First-principles data

According to DFT (PBEsol), RbAlO₂ (Fd3̄m) has a lowest optical phonon at the zone centre (negative if imaginary) of -143.0 cm⁻¹, a mean electronic relative permittivity of 2.842, a long-wavelength refractive index (mean over directions) of 1.686 and a birefringence (extraordinary less ordinary index) of 0.000.
At the r2SCAN meta-GGA level, Pb₃HfTi₂O₉ (P4mm) (remark: doubtful: it relaxed to a cell whose proportions differ from the given one's by over 8%) shows a computed smallest direct gap of 2.567 eV.
According to PET-MAD-S 1.6 (machine-learned potential), NbRu₁₁ (R32) has an elastic constant C44 of 113.4 GPa.
According to DFT (PBEsol), a sheet of WTeSe (on the lattice of WTeS) (remark: without LO-TO splitting) has a highest zone-center phonon of 290 cm-1.
According to DFT (PBE), WO3 (Pm-3m) (-3% biaxial strain in the (110) plane) has an energy relative to the unstrained cell of 37.56 meV/atom and a mean in-plane stress, positive in tension of -14.63 GPa.
According to PBE+D3, PbSiP₂ (P3m1) (remark: doubtful: the cell is unstable against strain in DFT) has an elastic constant C11 of 100.8 GPa, an elastic constant C12 of 27.32 GPa, an elastic constant C13 of 4.30 GPa, an elastic constant C33 of 33.13 GPa and an elastic constant C44 of -6.95 GPa.
According to rigid-ion Morse (force field), BaSr₂O₃ (P3̄m1) (-1% uniaxial strain along [0001]) has a volume of 18.1 Å³/atom.
According to PBE0, half-Heusler LuNiSb (F4̄3m) (+3.6% biaxial strain in the (111) plane) has a computed smallest direct gap of 1.811 eV.
At the r2SCAN meta-GGA level, In₆As₅N (P31m) (+1.2% biaxial strain in the (0001) plane) shows a lattice constant a of 7.314 Å, a lattice constant c of 6.804 Å, a density of 5.676 g/cm³, a mean distance to the nearest neighbour of 2.454 Å, a shortest distance from N to its first shell of neighbours of 2.199 Å and a longest distance from N to its first shell of neighbours of 2.230 Å.
According to PET-OMat-S (machine-learned potential), CrNbO₄ (Cmmm) has a lowest optical phonon at the zone centre (negative if imaginary) of -143.4 cm⁻¹.
As measured, Co2FeGe (Fm-3m) has a saturation moment per atom of 1.385 μB (full-Heusler). According to WC, Heusler Co2FeGe (Fm-3m) has a magnetic moment of 1.34 μB/atom.
At the r2SCAN meta-GGA level, MgMnBi (F-43m) shows a density of states within about 0.2 eV of the Fermi level of 0.385 states/eV per atom, a mean Fermi velocity of 4.310 10⁵ m/s, a spin polarisation near the Fermi level of -46.94 % and a largest spin moment on one atom of 4.012 μB.
Experimentally, TiAl (P4/mmm) has a formation enthalpy of -72.7 kJ/mol. According to DFT (PBE), γ-TiAl (P4/mmm) has a formation energy of -0.41 eV/atom.
When unstrained Pd2Si (P-62m) is measured, the volume is 13.94 Å³/atom (diffraction). At the DFT (PBEsol) level, Pd2Si (Fm-3m) (+1.5% biaxial strain in the (001) plane) shows a volume of 15.2 Å³/atom.
In experiments on GaPO4 (P3121), the band gap is 7.1 eV. At the r2SCAN+D3(BJ)-ATM level, α-GaPO₄ shows a computed smallest direct gap of 5.543 eV.
According to revPBE, SnGe₇Pb₄ (Cm) (remark: doubtful: it includes the strain energy of another functional's geometry) has a formation energy of 0.24 eV/atom.
According to DFT (PBE), Na₂TaNbO₆ (P4/m) has an electron effective mass of 0.43 m_e.
At the PBE+U level, InNi₃F₇ (Imma) shows a lattice constant a of 6.920 Å, a lattice constant b of 11.13 Å and a lattice constant c of 7.471 Å.
Measurements on AlSb (F-43m) find a bulk modulus of 58.2 GPa. According to PW91, AlSb (F-43m) has a bulk modulus of 50 GPa.
As measured, Sr2Cu3O4Br2 (I4/mmm) has a volume of 18.22 Å³/atom (diffraction). According to SevenNet-l3i5 (machine-learned potential), Sr₂Cu₃O₄Br₂ (I4/mmm) has a volume of 19.1 Å³/atom.
According to MACE-MPA-0 (machine-learned potential), GeSi₂O₆ (C2) (+0.8% uniaxial strain along [001]) has an energy relative to the unstrained cell of 0.254 meV/atom and a uniaxial stress, positive in tension of 0.745 GPa.
At the DFT (PBEsol) level, CdO (P4₂/mnm) shows a shear modulus (Hill average) of 13.48 GPa, a Young's modulus (Hill average) of 38.54 GPa, an elastic constant C11 of 92.48 GPa, an elastic constant C12 of 80.40 GPa, an elastic constant C13 of 97.39 GPa and an elastic constant C33 of 156.1 GPa.
At the PET-OMat-S (machine-learned potential) level, TaNbP₂ (P6̄m2) shows a volume of 16.1 Å³/atom.
At the r2SCAN+D3(BJ) level, Al2B2Sb3P (P-6m2) (remark: doubtful: it relaxed to a cell whose proportions differ from the given one's by over 8%) shows a formation energy of 0.68 eV/atom.